According to DFT-PBEsol, Sr3ZrRuO7 (space group I4mm) has a ΔE_f of -2.63 eV/atom.
At the DFT-r2SCAN level, Nb2W2As3P5 (space group Cm) (+1% uniaxial strain along [010]) shows a V/N of 16.3 Å3/atom.
According to optB88-vdW, trigonal ZrTe2 (space group No. 164) (biaxially strained by +2.25% in the (0001) plane) (remark: without LO-TO splitting) has a highest phonon wavenumber at q = 0 (without LO–TO splitting) of 200 cm-1.
At the DFT-PBE level, orthorhombic FeAgGa2 (space group No. 38) shows a V/N of 15.5 Å3/atom.
According to DFT-PBE, a 2D slab of GeSc2STe3 (remark: doubtful: the gap is so narrow that the bands may be crossed or inverted) has a calculated lowest direct band-gap energy E_dir of 0.596 eV.
According to DFT (LDA), cubic In (space group No. 221) has a V/N of 26.4 Å3/atom. Experimentally, In (I4/mmm) has a volume of 25.49 Å³/atom (diffraction).
According to PET-OMAD-S (machine-learned potential), HfTiSiGe (space group Pmm2) has a Voigt–Reuss–Hill shear modulus of 46.96 GPa and a Hill-averaged Young's modulus of 125.0 GPa.
According to DFT-PBEsol, trigonal AgLiClBr (space group No. 156) has a hole conductivity effective mass (directional harmonic mean) of 1.230 m₀.
According to vdW-DF, α-CsReO4 (space group I41/amd) has a V/N of 22.6 Å3/atom.
At the DFT-PBE level, monoclinic CoNiGeSi (space group No. 4) (uniaxial strain ε = +2.4% along [100]) shows an electronic density of states near the Fermi level (within about 0.2 eV) of 0.483 states/eV per atom, an elastic strain energy of 3.210 meV/atom and a uniaxial normal stress (compression negative) of 3.430 GPa.
According to revTPSS, NbVP2 (space group Imm2) (-1.5% biaxial strain in the (001) plane) has an average Fermi velocity of 2.717 10⁵ m/s.
At the DFT-r2SCAN level, anatase-type SnO2 (space group No. 141) (+2.4% equibiaxial strain in (001), other strain components zero) (remark: without LO-TO splitting) shows a highest phonon wavenumber at q = 0 (without LO–TO splitting) of 676 cm-1. Measurements on unstrained SnO2 (rutile, P42/mnm) find a highest zone-centre phonon of 777 cm⁻¹ (single crystal, B2g mode).
At the DFT-PBE level, TiSiC2 (space group P3m1) shows a ΔE_f of -0.17 eV/atom.
According to revPBE, cubic AlSbO3 (space group No. 221) has a Voigt–Reuss–Hill shear modulus of 107.4 GPa, a Hill-averaged Young's modulus of 268.5 GPa, a C11 of 298.6 GPa, a C12 of 119.7 GPa and a C44 of 121.3 GPa.
At the DFT-PBE level, orthorhombic Sn3Si2C3 (space group No. 38) (at a pressure of 6 GPa) shows an a-axis lattice constant of 3.320 Å, a unit cell dimension b of 6.130 Å, a cell length c of 13.42 Å, a mass density of 5.453 g/cm^3, an avg. NN distance r_NN of 1.973 Å and a shortest center-to-vertex distance in the Si coordination polyhedron of 2.100 Å.
At the DFT-PBE level, tetragonal CdSnN2 (space group No. 115) (at the lattice parameters of ZnSnN2) shows an avg. NN distance r_NN of 2.053 Å and an average Cd-site bond length (4 nearest neighbors) of 2.150 Å.
At the DFT-PBEsol level, cubic YRh3C (space group No. 221) (uniaxial strain ε = +3% along [111]) (remark: without LO-TO splitting) shows a highest phonon wavenumber at q = 0 (without LO–TO splitting) of 380 cm-1.
At the MS2 level, orthorhombic VNbSe4 (space group No. 65) (+2% equibiaxial strain in (001), other strain components zero) shows an electronic density of states near the Fermi level (within about 0.2 eV) of 0.522 states/eV per atom, a spin polarisation in the vicinity of the Fermi level of 50.26 % and a maximum local spin moment of 1.532 Bohr magnetons.
At the DFT-PBEsol level, wurtzite BeO (+1.6% axial strain along [0001] at fixed cross-section) shows an ε_s of 7.3. In the lab, unstrained BeO (P63mc) shows a static permittivity of 6.7 (ceramic).
At the DFT-r2SCAN level, a 2D slab of Al6TeSe3S2 (remark: doubtful) shows an ionization energy of 6.06 eV.
According to GW (G0W0 from PBE), monoclinic Sn2Ge2Se3Te (space group No. 6) has a calculated energy band gap of 0.56 eV.
According to DFT-r2SCAN, trigonal CoNiGe (space group No. 156) (at the lattice parameters of PdNiGe) has a net spin moment of 0.48 Bohr magnetons per atom.
According to DFT-PBEsol, SiGe (space group R-3m) (+3% uniaxial strain along [11-20], other dimensions held) has an avg. NN distance r_NN of 2.408 Å, a shortest center-to-vertex distance in the Ge coordination polyhedron of 2.419 Å and a maximum first-shell bond length around germanium of 2.461 Å.
According to PET-OMat-S (machine-learned potential), orthorhombic CsSrBr3 (space group No. 62) has a ΔE_f of -2.17 eV/atom.
According to GLLB-SC, MgZn3Se4 (space group P3m1) has a hole conductivity effective mass (directional harmonic mean) of 0.361 m₀.
At the DFT-PBEsol level, Cr2O3 (space group R-3c) (+1% biaxial strain in the (10-10) plane) shows a V/N of 9.4 Å3/atom. When unstrained Cr2O3 (R-3c) is measured, the volume is 9.66 Å³/atom (diffraction).
According to DFT-PBEsol, HfO2 (space group P42/nmc) (+1.5% shear strain between [001] and [100]) has an elastic strain energy of 0.230 meV/atom and a shear stress σ_s of 0.449 GPa.
At the PBE+D4 level, monoclinic InGaPSb (space group No. 6) (at the lattice parameters of InGaAsSb) shows a calculated energy band gap of 0.00 eV.
At the RPBE level, rock-salt GeTe shows a V/N of 28.8 Å3/atom. Experiment gives it a volume of 26.81 Å³/atom (diffraction).
According to DFT-PBEsol, Bi2O3 (space group Fdd2) has a V/N of 16.5 Å3/atom. Measurements on Bi2O3 (P-421c) find a volume of 16.91 Å³/atom (diffraction).
At the LDA (VWN) level, GaAl2P3 (space group I-4m2) shows a hole conductivity effective mass (directional harmonic mean) of 0.291 m₀.
At the DFT-PBEsol level, monoclinic CoIrTi2CuAl5 (space group No. 6) shows an average Ti-site bond length (8 nearest neighbors) of 2.743 Å.